DFT results

Q: What does WC give for Ag2LiSbS4 [#121]?
A: The volume per atom is 23.1 Å³/atom.

Q: What does PBEsol give for MnFe8Pd2Ni [#25] (uniaxial strain ∥ [001]: -1.2%) (remark: doubtful)?
A: The volume per atom is 11.6 Å³/atom.

Q: What does PET-MAD-S 1.6 (machine-learned potential) give for Cs2RbZn12As9 [Cmmm]?
A: The volume per atom is 22.9 Å³/atom.

Task: estimate the r2SCAN result for TlRuCrO6 [#162].
Answer: volume per atom 11.7 Å³/atom

Task: estimate the r2SCAN+rVV10 result for Nb8Fe [Fmmm] (at 4 GPa).
Answer: volume per atom 16.6 Å³/atom

Q: What does r2SCAN give for CaPdSn2 [Pnma]?
A: The volume per atom is 23.4 Å³/atom.

Q: What does r2SCAN give for AgAl3Bi2Se2 [P-4m2] (at 2 GPa)?
A: The volume per atom is 27.3 Å³/atom.

Q: What does PET-OMat-S (machine-learned potential) give for Sr2Cu2TiSe5 [C2/m]?
A: The volume per atom is 23.2 Å³/atom.

Task: estimate the HSE06 result for Ti3Cu2AgS8 [R-3m].
Answer: volume per atom 18.5 Å³/atom

Task: estimate the LDA result for Mn2CrSi [#139] (remark: doubtful).
Answer: volume per atom 10.6 Å³/atom

Q: What does BEEF-vdW give for AgNaIn2Te4 [#38]?
A: The volume per atom is 38.0 Å³/atom.

Q: What does AM05 give for cubic niobium-three-tin?
A: The volume per atom is 18.3 Å³/atom.
Experimentally, Nb3Sn (Pm-3n) has a volume of 18.42 Å³/atom (diffraction).

Task: estimate the optPBE-vdW result for LaRu2Si [Cmcm] (at 16 GPa).
Answer: volume per atom 17.6 Å³/atom

Task: estimate the HSE06+D3 result for carbon dioxide (CO2) [#136] (remark: doubtful: two programs disagree under rVV10).
Answer: volume per atom 15.1 Å³/atom
As measured, CO2 (Pa-3) has a volume of 14.82 Å³/atom (150 K, diffraction).

Q: What does PBEsol give for FeCo2Ga [#225] (+1.6% (001) biaxial strain)?
A: The volume per atom is 11.3 Å³/atom.
As measured, unstrained FeCo2Ga (Fm-3m) has a volume of 11.80 Å³/atom (diffraction).

Q: What does rev-vdW-DF2 give for V4ZrS10 [#164] (-1% (0001) biaxial strain)?
A: The volume per atom is 17.5 Å³/atom.

Q: What does PBEsol give for Ga7P2As3Sb2 [#8] (at 1 gigapascals)?
A: The volume per atom is 23.1 Å³/atom.

Task: estimate the PBEsol result for Lu6O3N2 [#12].
Answer: volume per atom 14.0 Å³/atom

Q: What does SevenNet-0 (machine-learned potential) give for Zr3IrCoNiAl3 [#189]?
A: The volume per atom is 16.7 Å³/atom.

Task: estimate the r2SCAN+rVV10 result for BaCr2O5 [#59] (uniaxial strain ∥ [001]: +3%).
Answer: volume per atom 13.9 Å³/atom

Q: What does PBEsol give for MnRu5Al4 [#123]?
A: The volume per atom is 13.1 Å³/atom.

Q: What does HSE06 give for RhNiZnGa [#216] (+3.6% (110) biaxial strain)?
A: The volume per atom is 13.1 Å³/atom.

Q: What does r2SCAN give for Ir3CuAl3 [#160]?
A: The volume per atom is 14.1 Å³/atom.

Q: What does MEAM (force field) give for MnFeCo2Ni4 [Pmm2] (-1.5% biaxial strain in the (001) plane)?
A: The volume per atom is 11.1 Å³/atom.